Computed values

When Rb2CdF2Cl2 (I4/mmm) (at 1.5 GPa) is calculated with vdW-DF3-opt2, the lowest zone-center optical phonon frequency (negative if imaginary) is 56.62 cm^-1.

When WSi2C3 (Imm2) (+0.75% uniaxial strain along [001]) is calculated with r2SCAN meta-GGA, the calculated bandgap is 0.00 eV.

We ran GGA-PBEsol on BaSrLi (I4mm) and found that its E_f is 0.03 eV atom⁻¹.

We ran r2SCAN meta-GGA on coesite (SiO2) (-1.2% biaxial strain in the (100) plane) and found that its cell volume per atom is 11.3 Å^3/atom. In the lab, unstrained SiO2 (C2/c) shows a volume of 11.39 Å³/atom (diffraction).

We ran HSE06 hybrid DFT on ordered Hf0.5Zr0.5N (P4/mmm) and found that its calculated bandgap is 0.00 eV.

When BaSiF (R-3m) is calculated with GGA-PBEsol, the cell volume per atom is 22.2 Å^3/atom.

We ran rVV10 on TaS2 (R-3m) and found that its cell volume per atom is 20.3 Å^3/atom. Measurements on TaS2 (Fmm2) find a volume of 35.06 Å³/atom (diffraction).

We ran HSE06 hybrid DFT on La2AlPb (Amm2) and found that its calculated bandgap is 0.00 eV.

We ran r2SCAN meta-GGA on Mo2CoB2 (Immm) (+1% biaxial strain in the (001) plane) and found that its maximum first-shell B–neighbour separation r_max is 2.088 Å and its strain perpendicular to the (001) plane is -0.644 %.

We ran PBEsol+DMFT on VZn3Ga3 (R-3m) and found that its maximum PM-phase persistent d-shell moment is 0.164 μB, its largest unscreened (instantaneous) d-shell local moment is 1.961 μB and its quasiparticle mass renormalisation is 1.146.

When Mg5ZnO6 (P4/mmm) (at 3 GPa) is calculated with HSE06 hybrid DFT, the calculated bandgap is 4.81 eV.

We ran r²SCAN+D3(BJ) on Li4AgCl5 (R3m) and found that its direction-averaged optical dielectric constant is 2.615, its n_∞ (orientational average) is 1.617 and its optical anisotropy Δn (n_e − n_o) is 0.001.

When La2CuO2 (I4/mmm) (on the lattice of La2ZnO2) is calculated with GGA-PBEsol, the ρλ along the c-axis is 358.6 10⁻¹⁶ Ω m².

When K2TaRuO6 (Fm-3m) is calculated with HSE06 hybrid DFT (remark: doubtful: it includes the strain energy of another functional's geometry), the E_f is -1.94 eV atom⁻¹.

When Li2PtO2 (Immm) (on the lattice of Li2NiO2) is calculated with r2SCAN meta-GGA, the average nearest-neighbor distance is 1.914 Å and the average Pt-site bond length (4 nearest neighbors) is 2.000 Å.

We ran HSE06 hybrid DFT on Ag3SiF7 (Cm) (+4.5% biaxial strain in the (100) plane) and found that its calculated bandgap is 3.06 eV.

When Zr2Ti4CuAgN2 (I4/mmm) is calculated with r2SCAN meta-GGA (remark: doubtful: the cell and its end members may not have kept one structure), the mixing enthalpy with respect to P4/mmm ZrTi2AgN and P4/mmm ZrTi2CuN is 4.371 meV/atom.

We ran GGA-PBEsol on CaInBi2 (C2/m) and found that its unit cell dimension a is 6.928 Å, its b is 6.996 Å, its unit-cell parameter c is 4.686 Å, its crystallographic density D_x is 8.377 g cm⁻³, its average nearest-neighbor distance is 3.392 Å and its average nearest-neighbor distance around Ca (CN = 12) is 3.426 Å.

When Sc4TiVCo6 (C2/m) is calculated with GGA-PBEsol, the DOS within ~0.4 eV of E_F is 0.871 states/eV per atom, the spin polarization near the Fermi level is 7.49 %, the G_H is 43.35 GPa, the VRH-averaged elastic modulus E is 117.8 GPa, the largest atomic spin magnetic moment is 0.547 μB and the VRH Poisson's ratio is 0.359.

When Cs5AgI4 (I4/mmm) is calculated with r²SCAN+D4, the cell volume per atom is 57.5 Å^3/atom.

We ran MACE-MPA-0+D3(BJ) (machine-learned potential) on CoAsO4 (C2/m) (+2.4% biaxial strain in the (100) plane) (remark: without LO-TO splitting) and found that its top zone-centre optical mode is 569 cm^-1.

When Ag4SrP2 (R-3m) is calculated with MS-B86bl, the E_f is -0.27 eV atom⁻¹.

We ran M06-2X on KAlSbH (R3m) (+1% biaxial strain in the (0001) plane) and found that its calculated bandgap is 4.07 eV.

When MgYIn2O (P4/mmm) is calculated with r2SCAN meta-GGA (remark: doubtful: the cell and its end members may not have kept one structure), the mixing enthalpy with respect to Pm-3m MgY3O and Pm-3m MgIn3O is -303.0 meV/atom.